formula & space group & case & lab value & theory & remark & top zone-centre optical mode [cm-1] \\
\hline
antiperovskite Cr$_3$GaN & Pm$\bar{3}$m & -3.6% isotropic strain within the (001) plane & - & PBE & without LO-TO splitting & 795 \\
ordered Zr$_{0.2}$Ti$_{0.4}$Hf$_{0.4}$N & R3m & - & - & PET-MAD-S 1.6 (machine-learned potential) & without LO-TO splitting & 557 \\
Ba$_2$AsTaO$_6$ & Pmm2 & - & - & MACE-MPA-0 (machine-learned potential) & without LO-TO splitting & 681 \\
HfNiSi$_4$ & R$\bar{3}$m & - & - & PET-OMat-S (machine-learned potential) & without LO-TO splitting & 393 \\
HfSnO$_4$ & F$\bar{4}$3m & - & - & PBE & without LO-TO splitting & 940 \\
hexagonal diamond Si & P6$_3$/mmc & uniaxial [0001] strain of +2.4% & unstrained Si (4-layer polytype, P63/mmc): highest zone-centre phonon 516 cm⁻¹ (powder, Raman at room temperature) & PET-OMAD-S (machine-learned potential) & without LO-TO splitting & 495 \\
Fe4PtNi2 & R-3m & - & - & PET-OMat-S (machine-learned potential) & without LO-TO splitting & 286 \\
ordered PbZr$_{0.5}$Ti$_{0.5}$O$_3$ & Pmm2 & +1% isotropic strain within the (001) plane & - & r2SCAN & without LO-TO splitting & 713 \\
Ge3Sn3N8 & Pm & - & - & PET-MAD-S 1.6 (machine-learned potential) & without LO-TO splitting & 869 \\
WMoN2 & Cc & - & - & MACE-MPA-0 (machine-learned potential) & doubtful; without LO-TO splitting & 660 \\
B2 PdTi & Pm-3m & - & - & EAM (force field) & without LO-TO splitting & 227 \\
ScAl$_3$O$_6$ & R3 & uniaxial [0001] strain of +1.2% & - & MACE-MPA-0 (machine-learned potential) & without LO-TO splitting & 696 \\